Simulation summary

When orthorhombic YTeBr (space group Pmmn) is calculated with AFQMC on cohesion (with the RPA's size correction), the AFQMC cohesive energy is 4.59 eV per atom and the ratio of the correlation contribution to the total cohesive energy is 28 %.

When the (11-20) surface of BaSiF6 (space group R-3m) is calculated with r2SCAN meta-GGA, the surface energy σ is 0.34 J/m².

When Fe5SiB2 (space group I4/mcm) is calculated with r2SCAN meta-GGA, the volume per atom is 9.9 Å3/atom.

When defect chalcopyrite MgGa2Se4 is calculated with the Wannier-Mott model (on r2SCAN's masses and permittivity) (remark: by the Wannier-Mott model), the theoretical exciton binding energy Eb accounted for in the optical band gap is 0.06 eV.

We ran r2SCAN meta-GGA on orthorhombic Cu4S3Br (space group Pmn2_1) and found that its shear modulus G is 17 GPa and its tensile modulus is 47 GPa.

When orthorhombic MnIrO4 (space group Cmmm) is calculated with r2SCAN meta-GGA, the volume per atom is 10.1 Å3/atom.

Experiment gives Bi2O3 (P-421c) a volume of 16.88 Å³/atom (diffraction). We ran r2SCAN+rVV10 on beta-Bi2O3 and found that its volume per atom is 16.7 Å3/atom.

We ran HSE06 hybrid DFT on orthorhombic BaYCuTe3 (space group Cmcm) and found that its theoretical E_gap is 1.18 eV.

When ScB3O6 (space group Ibam) is calculated with derived from r2SCAN and from diffusion Monte Carlo on cohesion (with LDA's fixed nodes), the E_coh/V (DMC) is 0.759 eV/Å³.

We ran r2SCAN meta-GGA on tetragonal CsAlS2 (space group I4/mcm) and found that its volume per atom is 28.0 Å3/atom.

We ran r2SCAN+U on MgMnTi2O6 (space group R3) and found that its bulk modulus K is 177 GPa.

We ran r2SCAN meta-GGA on LiCoMnO4 (space group Imma) and found that its largest atomic magnetic moment is 2.54 μ_B, its Js is 0.00 T and its ferromagnetic stabilization energy relative to the lowest competing magnetic order is -3 meV per magnetic atom.